First-principles data

At the PBEsol level, monoclinic H₄CrO₂Cl₂ (C2/m) (↑↑↓) shows a maximum local spin moment of 3.605 μ_B and a ΔE relative to the FM-initialised state of -14.13 meV per Cr atom.
According to PBEsol, ullmannite-type IrBiS (uniaxial strain ∥ [001]: -1.2%) (remark: doubtful) has a reciprocal of the direction-averaged inverse hole effective mass of 0.397 m_e.
According to r2SCAN, tetragonal Ru₄Mo₃ (I4/mmm) (constrained to the W₄Mo₃ lattice) (remark: doubtful) has a density of states within about 0.2 eV of the Fermi energy of 1.101 states/eV per atom.
According to rVV10, triclinic C₁₀H₄Cl₅NO₂S (P1̄) (uniaxial strain ∥ [001]: -3%) has a minimum optical phonon frequency ω_min at the Γ point (imaginary modes negative) of 35.05 cm-1.
According to r2SCAN, magnesium metagermanate ilmenite has a V/N of 10 Å³ per atom. As measured, it has a volume of 9.67 Å³/atom (diffraction).
According to PBEsol+DMFT, L12 CrPt₃ (Pm3̄m) (under biaxial strain of -1.5% in the (110) plane) has a maximum dynamically screened moment of a d shell in the paramagnetic state of 3.250 μ_B and a max. d-shell μ_inst of 3.561 μ_B.
At the PBEsol level, rhombohedral Ba₂Au₃ (R3̄m) shows an E_f of -0.7 eV per atom.
According to r²SCAN+rVV10, Ti4Si3Ge (P2/m) has a density of states within about 0.2 eV of the Fermi energy of 0.499 states/eV per atom.
At the PBEsol level, rhombohedral NaYbO₂ (R3̄m) shows an electron effective mass m* of 0.38 m_e.
According to PBEsol, monoclinic Pt₁₆BiSb (C2/m) has a V/N of 16 Å³ per atom.
At the HSE06 level, BaCaMn4As4 (Pm) (+2% biaxial strain in the (001) plane) shows a density of states within about 0.2 eV of the Fermi energy of 0.113 states/eV per atom and a maximum local spin moment of 4.210 μ_B.
According to HSE06, monoclinic Sr₂AuAsO₆ (C2/m) ((010)-plane biaxial strain: +1.5%, cell clamped out of plane) (remark: doubtful: two programs disagree under PBEsol) has a strain energy of 4.873 meV atom⁻¹.